Calculated properties

PBE predicts that As1 Li6 N1 [P-6m2] (remark: doubtful: it includes the strain energy of another functional's geometry) has an E_f of -0.42 eV/atom.
PBE predicts that rhombohedral BiFeO3 [R3c] has a largest local spin magnetic moment μ_spin of 3.703 μ_B. In experiments on BiFeO3 (R3c), the ordered moment is 3.9 μB (for Fe, give or take 0.2, including the spin that spreads onto neighbouring oxygen, at 5 K, by inelastic neutron scattering, on a single crystal).
LDA predicts that zirconium titanium oxide (ZrTiO4) [P2_1] (+1.5% [010] uniaxial strain) has a calculated minimum direct energy gap of 2.565 eV. As measured, unstrained ZrTiO4 (alloy, Pbcn) has a band gap of 3.65 eV (diffuse reflectance at room temperature).
PET-MAD-S 1.6 (machine-learned potential) gives Ge2 Si1 [I-4m2] (biaxial ε_∥ = +1%, (110) plane) an E_strained − E_unstrained of 1.665 meV/atom and an average of the two in-plane principal stresses (tension taken as positive) of 1.185 GPa.
GW (G₀W₀@PBE) gives lead titanium oxide (PbTiO3) [Amm2] a calculated energy gap of 3.75 eV.
PBE predicts that titanium manganese arsenide (Ti4MnAs) [P4/mcc] has a magnetic moment of 0.00 μB per atom.
PBE predicts that Zr3RuFe intermetallic [P6_3/m] has a lattice parameter along the a axis of 6.900 angstrom and a c of 4.745 angstrom.
PET-MAD-S 1.6 (machine-learned potential) gives SrAuSi3 [I4mm] a volume of 19.4 Å³/atom.
PBEsol predicts that As1 O3 Sn1 [Fm-3m] has an E_f of -0.99 eV/atom.
PBEsol predicts that anatase-type ZrO2 (+3% (001) biaxial strain, out-of-plane dimension fixed) has a lowest zone-center optical phonon frequency (negative if imaginary) of 126.0 cm^-1, an average high-frequency dielectric constant of 4.503, a n_avg (long-wavelength limit, mean over directions) of 2.122 and a birefringence Δn (n_e − n_o) of -0.028. In the lab, unstrained ZrO2 (baddeleyite, P21/c) shows a size of the birefringence of 0.07 (greatest minus least index). In the lab, unstrained ZrO2 (phase not stated) shows an electronic permittivity of 4.8 (refractive index squared) and a refractive index of 2.19.
r2SCAN gives simple cubic Sb a volume of 29.2 Å³/atom. In the lab, Sb (Pm-3m) shows a volume of 31.55 Å³/atom (diffraction).
PBE predicts that cubic antiperovskite Ca3SnO (+1.5% [001] uniaxial strain) has a calculated energy gap of 0.00 eV.
PBEsol predicts that niobium carbide (NbC) [P6_3/mmc] (remark: without LO-TO splitting) has a highest phonon wavenumber at q = 0 (without LO–TO splitting) of 687 cm^-1.
PBE gives Ag4 C1 O6 Si1 [C2] (remark: doubtful) a m_h* (harmonic average over directions) of 4.052 m_e.
PBE predicts that RhCo4Ni intermetallic [P3m1] (at 6 GPa) has a mean density of states in a window of roughly ±0.2 eV centred on E_F of 1.197 states/eV per atom, a DOS spin polarization near E_F of -46.33 % and a largest local spin magnetic moment μ_spin of 1.691 μ_B.
LDA predicts that lead cadmium fluoride (PbCd2F6) [I4/mmm] has a m_e* of 0.44 m_e.
LDA predicts that Hf2 S3 Se1 [P3m1] has a m_h* (harmonic average over directions) of 0.277 m_e.
r²SCAN+rVV10 predicts that NaS2 [P63/mmc] has a mean density of states in a window of roughly ±0.2 eV centred on E_F of 0.769 states/eV per atom.
r2SCAN gives F6 Ir3 Mn1 O4 [Fm-3m] a magnetic moment of 0.36 μB per atom.
PBE+D2 gives beta-Si3N4 (initial structure: P63) (remark: doubtful: it includes the strain energy of another functional's geometry) an E_f of -1.20 eV/atom. In the lab, it shows a formation enthalpy of -828 kJ/mol (powder, 298.15 K, fluorine combustion calorimetry).
rSCAN predicts that Ge1 O8 Si2 Ti1 [P3m1] (at 5 GPa) (remark: doubtful) has a m_e* of 5.24 m_e.
PET-OMat-S (machine-learned potential) predicts that Zr3Si3N8 [R3] has an E_f of -1.16 eV/atom.
r²SCAN+D3(BJ)-ATM gives Ge1 O8 Si2 Sn1 [Pm] (biaxial ε_∥ = +1.5%, (001) plane) a volume of 9.3 Å³/atom.
PBEsol gives a sheet of SnGeBi4Se4Te4 an E_f of -0.23 eV/atom.
PET-MAD-S 1.6 (machine-learned potential) predicts that GaP [P-6m2] has a G_H of 31.23 GPa, an E_VRH of 83.81 GPa, an energy relative to wurtzite of 652.4 meV/atom and a Poisson's ratio ν_H in the Hill approximation of 0.342. Experiment gives GaP (F-43m) a shear modulus of 56.5 GPa, a Young's modulus of 142 GPa and a Poisson's ratio of 0.31 (single crystal).
MS2 predicts that AgAl intermetallic [P6_3/mmc] (using the CoAl cell parameters) has a mean density of states in a window of roughly ±0.2 eV centred on E_F of 0.258 states/eV per atom.
PET-MAD-S 1.6 (machine-learned potential) predicts that geikielite (MgTiO3) [R-3] (at 10 GPa) has a lowest zone-center optical phonon frequency (negative if imaginary) of 243.4 cm^-1.
revPBE predicts that FePtB2 [I-4m2] has a mean density of states in a window of roughly ±0.2 eV centred on E_F of 0.580 states/eV per atom, a DOS spin polarization near E_F of -71.16 % and a largest local spin magnetic moment μ_spin of 0.856 μ_B.
PBE predicts that Cd2 Se1 Te1 [Cm] (-1.5% [010] uniaxial strain) has a m_e* of 0.05 m_e.
PBE gives TiVO4 [I-4m2] (-1.2% uniaxial strain along [001]) a volume of 11.3 Å³/atom.
GLLB-SC gives K2NiF4-type Sr2TiO4 (at 2 GPa) (remark: doubtful) a m_e* of 0.77 m_e.
MACE-MPA-0+D3(BJ) (machine-learned potential) predicts that Ba2TiPbO6 [Fm-3m] has a bulk elastic modulus of 136 GPa.